{"formula": "Ge2WCrTe6", "case": "2D sheet", "xc": "rSCAN", "largest single-site spin moment (m_max) [μB]": 3.005}
{"formula": "tetragonal SrFe2SnO6", "sg": "P4/mmm, no. 123", "xc": "HSE06 hybrid DFT", "largest single-site spin moment (m_max) [μB]": 3.571}
{"formula": "MnGaF5", "sg": "Cmcm", "xc": "r2SCAN meta-GGA", "largest single-site spin moment (m_max) [μB]": 4.640}
{"formula": "orthorhombic NaB2VO6", "sg": "Pmn21, no. 31", "xc": "r2SCAN meta-GGA", "largest single-site spin moment (m_max) [μB]": 0.000}
{"formula": "EuCd2Ag3", "sg": "Cmmm", "xc": "DFT (PBEsol)", "largest single-site spin moment (m_max) [μB]": 6.579}
{"formula": "trigonal Rb3V3O8", "sg": "P-3m1, no. 164", "xc": "r2SCAN meta-GGA", "largest single-site spin moment (m_max) [μB]": 1.770}
{"formula": "VCuCl2F", "sg": "C2/m", "case": "at 6 GPa", "xc": "HSE06 hybrid DFT", "largest single-site spin moment (m_max) [μB]": 2.613}
{"formula": "monoclinic Cs2KCoO3", "sg": "P21/c, no. 14", "xc": "PBE+U", "largest single-site spin moment (m_max) [μB]": 2.920}
{"formula": "T-phase bismuth ferrite", "case": "+1.6% biaxial strain in the (001) plane", "xc": "mBJ", "largest single-site spin moment (m_max) [μB]": 3.989, "measured": "unstrained BiFeO3 (R3c): ordered moment = 3.75 μB (for Fe)"}
{"formula": "trigonal K3CrV2O8", "sg": "P-3m1, no. 164", "xc": "r2SCAN meta-GGA", "largest single-site spin moment (m_max) [μB]": 2.790}
{"formula": "hexagonal ZrV6Sb6", "sg": "P6/mmm, no. 191", "xc": "DFT (PBE)", "largest single-site spin moment (m_max) [μB]": 0.000}
{"formula": "rhombohedral nickel(II) oxide", "sg": "R-3m, no. 166", "case": "+2% uniaxial strain along [11-20]", "xc": "DFT (PBEsol)", "largest single-site spin moment (m_max) [μB]": 1.267, "E_strain [meV/atom]": 1.860, "σ (uniaxial, tension positive) [GPa]": 3.526, "measured": "unstrained NiO (NaCl type, rhombohedrally distorted, R-3m): ordered moment = 1.8 μB (for Ni)"}
{"formula": "tetragonal Co4SiSb2", "sg": "I4/mcm, no. 140", "xc": "DFT (PBE)", "largest single-site spin moment (m_max) [μB]": 0.420}
{"formula": "trigonal LiCrAsI", "sg": "P3m1, no. 156", "xc": "DFT (PBE)", "largest single-site spin moment (m_max) [μB]": 2.903}
{"formula": "tetragonal BaFe2PbO6", "sg": "P4/mmm, no. 123", "xc": "DFT (PBE)", "largest single-site spin moment (m_max) [μB]": 2.875}
{"formula": "monoclinic cuprous chromite", "sg": "C2/m, no. 12", "xc": "HSE03", "largest single-site spin moment (m_max) [μB]": 2.870, "measured": "CuCrO2 (R-3m): ordered moment = 2.8 μB (single crystal, for Cr, 5 K, neutron diffraction)"}
{"formula": "orthorhombic K2VO3F", "sg": "Pnma, no. 62", "xc": "PBE+U", "largest single-site spin moment (m_max) [μB]": 0.000}
{"formula": "RhCu", "sg": "P-6m2", "case": "-1% biaxial strain in the (0001) plane", "xc": "DFT (PBEsol)", "remark": "doubtful", "largest single-site spin moment (m_max) [μB]": 0.000}
{"formula": "MnNiZn2Te4", "sg": "Pmm2", "case": "+2% biaxial strain in the (001) plane", "xc": "TASK", "largest single-site spin moment (m_max) [μB]": 4.454}
{"formula": "orthorhombic RbAgVO3", "sg": "Cmcm, no. 63", "xc": "r2SCAN meta-GGA", "largest single-site spin moment (m_max) [μB]": 1.040}
{"formula": "orthorhombic CeAu4Si2", "sg": "Cmmm, no. 65", "case": "+1.5% biaxial strain in the (100) plane", "xc": "DFT (PBE)", "largest single-site spin moment (m_max) [μB]": 0.662, "E_strain [meV/atom]": 4.519, "avg. in-plane stress (+ = tension) [GPa]": 2.440}
{"formula": "hexagonal Mn3Zn9B5", "sg": "P-62m, no. 189", "xc": "DFT (PBE)", "largest single-site spin moment (m_max) [μB]": 2.320}
{"formula": "CsCoAlF6", "sg": "Imma", "xc": "r2SCAN meta-GGA", "largest single-site spin moment (m_max) [μB]": 2.780}
{"formula": "AgMnMoO4", "sg": "Imma", "xc": "r2SCAN meta-GGA", "largest single-site spin moment (m_max) [μB]": 4.490}